Computed values

monoclinic Fe7Co6Ni in P2/m, -0.5% (001) biaxial strain by PBE => density of states N(E) averaged over approximately EF ± 0.4 eV 0.810 states/eV per atom, spin polarization near the Fermi level -62.36 %, largest local spin magnetic moment μ_spin 2.813 Bohr magnetons, elastic strain energy 0.528 meV per atom, avg. in-plane stress (+ = tension) -1.316 GPa
cubic titanium orthosilicate in F-43m, P = 1.5 GPa by GW (G0W0@LDA) => calculated smallest direct gap 7.427 eV
tetragonal NbVO4 in I-4m2 by PBE => volume 12.4 Å^3/atom
PdTa2S4Se2, nanosheet by r2SCAN (remark: doubtful) => work function Φ 5.36 eV
tetragonal ordered Ba0.5Sr0.5Hf0.5Zr0.5O3 in P4/nmm by PBE => calculated smallest direct gap 3.413 eV
Hf2ZrTiS8 in P2/m by r2SCAN+rVV10 => calculated bandgap 0.54 eV
monoclinic HfWMo2N4 in P2/m, P = 8 GPa by PBE => calculated bandgap 0.00 eV
orthorhombic GeWO5 in Pmn21, same cell size and shape as SnWO5 by WC (remark: doubtful) => density of states N(E) averaged over approximately EF ± 0.4 eV 0.183 states/eV per atom
tetragonal Mn3Zn2Tl in P4/mmm by PET-OMat-S (machine-learned potential) => compression modulus 63 GPa
CdZnS2 in R3m, -2.4% uniaxial strain along [0001], other dimensions held by PBEsol => electron effective mass m* 0.14 m_0
cubic NiMg in Pm-3m by RPBE => density of states N(E) averaged over approximately EF ± 0.2 eV 0.587 states/eV per atom
hexagonal cobalt disilicide in P6/mmm by r2SCAN (remark: doubtful) => largest local spin magnetic moment μ_spin 1.597 Bohr magnetons
orthorhombic Au2Ag2SnSb in Pmm2 by PBE => density of states N(E) averaged over approximately EF ± 0.4 eV 0.363 states/eV per atom
CuMnF5 in P21/c by PBE+U => magnetic moment per atom 0.00 μB per atom
trigonal ZnMn3Te4 in P-3m1, same cell size and shape as CdMn3Te4 by PBEsol => density of states N(E) averaged over approximately EF ± 0.2 eV 0.657 states/eV per atom, spin polarization near the Fermi level -4.52 %, largest local spin magnetic moment μ_spin 3.799 Bohr magnetons
orthorhombic calcium iodide in Pnnm, +1.6% uniaxial deformation along [010], cell otherwise fixed by PBEsol => mean NN distance 3.096 angstrom, minimum distance from I to its nearest neighbors 3.096 angstrom, distance from I to its farthest first-shell neighbor 3.149 angstrom
Ta3SbO10 in Amm2 by PBE => volume 17.6 Å^3/atom
cubic nickel diselenide in Pa-3, ε_biax = +3% in the (111) plane, all other strains zero by PBEsol => mean NN distance 2.457 angstrom, minimum distance from Se to its nearest neighbors 2.448 angstrom, distance from Se to its farthest first-shell neighbor 2.553 angstrom
Ca3SnBr8 in P3m1 by rev-vdW-DF2 => formation energy per atom -2.00 eV per atom
orthorhombic TaW3O8 in Pmmm, -2.25% (100) biaxial strain by PBEsol => density of states N(E) averaged over approximately EF ± 0.4 eV 0.408 states/eV per atom, elastic strain energy 22.25 meV per atom, avg. in-plane stress (+ = tension) -13.70 GPa
titanium nitride iodide, nanosheet, +4% uniaxial strain along the shortest lattice vector by PBEsol => elastic strain energy 13.90 meV per atom, 2D uniaxial stress σ (positive in tension) 4.635 N/m
monoclinic Li6S2HCl in C2 by PBEsol => formation energy per atom -1.13 eV per atom
orthorhombic ordered Ba0.5Ca0.5Hf0.5Zr0.5O3 in Pmmm, same cell size and shape as BaPbHfZrO6 by PBE0 => calculated smallest direct gap 5.776 eV
orthorhombic MnCu7Sb4 in Amm2, uniaxial strain ∥ [001]: +2% by PET-OMat-S (machine-learned potential) => elastic strain energy 2.096 meV per atom, stress along the uniaxial loading direction (positive for tension) 1.984 GPa
orthorhombic MnPdF4 in Cmmm by MACE-MPA-0 (machine-learned potential) => volume 14.4 Å^3/atom
MgZnH3F in Amm2 by PET-MAD-S 1.6 (machine-learned potential) => formation energy per atom -0.83 eV per atom
hexagonal SbTaBi2Br2 in P-6m2, same cell size and shape as SbTaBi2Cl2 by optB88-vdW => density of states N(E) averaged over approximately EF ± 0.2 eV 0.495 states/eV per atom
trigonal Ta3WS7Se in P3m1 by PBE (remark: doubtful) => density of states N(E) averaged over approximately EF ± 0.4 eV 0.473 states/eV per atom
M'-dysprosium tantalate by PBEsol (remark: not the ground state) => lattice parameter a 5.112 angstrom, unit-cell parameter b 5.437 angstrom, c 5.287 angstrom, ρ 9.276 g/cm^3, mean NN distance 1.976 angstrom, ∠(a, c) of the conventional cell 96.84 ° [observed: a = 5.14 Å (on the paper's own axes)]
GeSi3 in R-3m by LDA => density of states N(E) averaged over approximately EF ± 0.2 eV 0.440 states/eV per atom, mean Fermi speed 8.215 10⁵ m/s
cubic calcium fluoride, uniaxial strain ∥ [110]: -0.75% by r2SCAN => ρ 3.210 g/cm^3, mean NN distance 2.352 angstrom, minimum distance from Ca to its nearest neighbors 2.352 angstrom, distance from Ca to its farthest first-shell neighbor 2.364 angstrom, average lateral strain 0.235 % [observed: unstrained CaF2 (Fm-3m): density 3.18 g/cm³ (natural)]
tetragonal Cu2In5 in I4/mmm, P = 4 GPa by PBE+D3(BJ) => calculated bandgap 0.00 eV